{"compound": "wurtzite gallium(III) nitride", "method": "hybrid DFT (HSE06)", "theoretical minimum vertical band gap [eV]": 3.193, "expt.": "band gap = 3.4 eV (hexagonal)"}
{"compound": "AgScGeO4", "space_group": "I-4", "system": "on the lattice of AgAlGeO4", "method": "hybrid DFT (HSE06)", "theoretical minimum vertical band gap [eV]": 3.962}
{"compound": "Ga2Au2SeS3", "space_group": "Cm", "method": "hybrid DFT (HSE06)", "theoretical minimum vertical band gap [eV]": 2.609}
{"compound": "Na2RbH2F", "space_group": "I4/mmm", "method": "rSCAN", "theoretical minimum vertical band gap [eV]": 4.402}
{"compound": "RuInTlH6", "space_group": "P312", "method": "DFT (PBEsol)", "theoretical minimum vertical band gap [eV]": 1.294}
{"compound": "indium tantalate", "space_group": "C2/m", "method": "DSH", "theoretical minimum vertical band gap [eV]": 7.096}
{"compound": "AlGaB3N5", "space_group": "R3m", "system": "at a pressure of 5 GPa", "method": "hybrid DFT (HSE06)", "theoretical minimum vertical band gap [eV]": 4.840}
{"compound": "HgCd3S2Se2", "space_group": "R3m", "system": "[0001], [11-20] shear strain component = +2.25%", "method": "hybrid DFT (HSE06)", "theoretical minimum vertical band gap [eV]": 0.977, "elastic strain energy [meV atom⁻¹]": 0.647, "stress in shear [GPa]": 0.337}
{"compound": "gahnite (zinc aluminate)", "method": "DD-PBE0", "theoretical minimum vertical band gap [eV]": 7.365}
{"compound": "Ge2CN4", "space_group": "Aea2", "system": "lattice fixed to that of Si2CN4", "method": "hybrid DFT (HSE06)", "theoretical minimum vertical band gap [eV]": 5.424}
{"compound": "PtBa2H4", "space_group": "I4/mmm", "method": "B3PW91", "theoretical minimum vertical band gap [eV]": 2.987}
{"compound": "Al3GaInN5", "space_group": "R3m", "method": "hybrid DFT (HSE06)", "theoretical minimum vertical band gap [eV]": 2.446}
{"compound": "W2InScO8", "space_group": "P-3m1", "system": "at a pressure of 2 GPa", "method": "DFT-LDA", "theoretical minimum vertical band gap [eV]": 2.958}
{"compound": "zinc-blende magnesium selenide", "system": "(111)-plane biaxial strain: -1.2%", "method": "DD-r²SCANH", "theoretical minimum vertical band gap [eV]": 4.601, "expt.": "unstrained MgSe (zinc blende, F-43m): band gap = 4.05 eV (300 K)"}
{"compound": "Mg3STe2", "space_group": "Imm2", "method": "DFT (r2SCAN)", "theoretical minimum vertical band gap [eV]": 2.715}
{"compound": "tellurium dioxide", "space_group": "Fdd2", "system": "(001)-plane biaxial strain: +1%", "method": "PBE0", "theoretical minimum vertical band gap [eV]": 5.836, "expt.": "unstrained TeO2 (alpha-TeO2 (paratellurite), P41212): smallest direct gap = 3.79 eV (powder, diffuse reflectance spectroscopy)"}
{"compound": "Zn4SnTe2Se3", "space_group": "Cm", "method": "DD-r²SCANH", "theoretical minimum vertical band gap [eV]": 2.268}
{"compound": "MoMgN2", "space_group": "P63/mmc", "method": "hybrid DFT (HSE06)", "theoretical minimum vertical band gap [eV]": 2.438}
{"compound": "MgSiAs2", "space_group": "Pna21", "method": "hybrid DFT (HSE06)", "theoretical minimum vertical band gap [eV]": 2.315, "expt.": "MgSiAs2 (I-42d): band gap = 1.83 eV"}
{"compound": "indium monoselenide", "space_group": "C2/m", "method": "HSE06+D3", "theoretical minimum vertical band gap [eV]": 2.026, "expt.": "InSe (hexagonal layered): smallest direct gap = 1.4 eV"}
{"compound": "Zr2CaTeO8", "space_group": "Cmmm", "system": "biaxially strained by +3% in the (001) plane, cell otherwise fixed", "method": "HSEsol", "theoretical minimum vertical band gap [eV]": 4.051, "elastic strain energy [meV atom⁻¹]": 27.78, "direction-averaged in-plane stress σ_ip (positive for tension) [GPa]": 11.06}
{"compound": "GaBiO3", "space_group": "Cm", "method": "DFT (PBEsol)", "theoretical minimum vertical band gap [eV]": 2.829}
{"compound": "Mg3VO4", "space_group": "P2/c", "system": "-2.4% biaxial strain in the (100) plane", "method": "r²SCAN0", "theoretical minimum vertical band gap [eV]": 5.051, "largest atomic spin magnetic moment [Bohr magnetons]": 2.602}
{"compound": "GaBiF6", "space_group": "R-3", "system": "(11-20)-plane biaxial strain: -1%", "method": "PBE0+SOC", "theoretical minimum vertical band gap [eV]": 6.690}
{"compound": "tellurium trioxide", "space_group": "R-3c", "system": "-1.6% uniaxial strain parallel to [0001]", "method": "TASK", "theoretical minimum vertical band gap [eV]": 2.498}
{"compound": "Al3InSb4", "space_group": "Cm", "method": "HISS", "theoretical minimum vertical band gap [eV]": 1.929}
{"compound": "GaIn4As5", "space_group": "Imm2", "system": "-3% uniaxial strain parallel to [100]", "method": "hybrid DFT (HSE06)", "theoretical minimum vertical band gap [eV]": 0.404, "expt.": "Ga0.2In0.8As (alloy, F-43m): band gap = 0.51 eV (film, 300 K, direct; epitaxial single crystal on (100) GaAs, n = 1e17-1e18 cm-3, electroreflectance)"}
{"compound": "GaAl2P3", "space_group": "I-4m2", "method": "SOGGA", "theoretical minimum vertical band gap [eV]": 1.673}
{"compound": "Sn4SSe7", "space_group": "P3m1", "system": "lattice fixed to that of Pt4SSe7", "method": "HSE06+D3(BJ)", "remark": "doubtful", "theoretical minimum vertical band gap [eV]": 0.736}
{"compound": "Cd6S2Se3Te", "space_group": "P3m1", "method": "hybrid DFT (HSE06)", "theoretical minimum vertical band gap [eV]": 0.839}
{"compound": "SrZnAsI", "space_group": "R-3m", "system": "on the lattice of CaZnAsI", "method": "HSE06+D3", "theoretical minimum vertical band gap [eV]": 1.511}
{"compound": "potassium hydride", "space_group": "R3m", "method": "M06-2X", "theoretical minimum vertical band gap [eV]": 6.363}